Computed values

rubidium bisulfide (RbHS) in Cmcm
functional: PET-OMat-S+D3(BJ) (machine-learned potential)
volume: 25 Å³ per atom

SnCd₄Se₅ in I4̄
functional: r2SCAN
remark: without LO-TO splitting
highest zone-center phonon frequency: 180 cm⁻¹

In₂Ga₂As₃Sb in P3m1, ε = +1.6% along [11̄00], all other strain components zero
functional: r2SCAN
energy relative to the unstrained cell: 1.943 meV/atom
uniaxial stress, positive in tension: 1.468 GPa

indium gallium zinc oxide (InGaZnO₄) in R3m
functional: RS-DDH
computed smallest direct gap: 3.434 eV
expt.: InGaZnO4 (R-3m): band gap = 3.27 eV (powder, optical gap)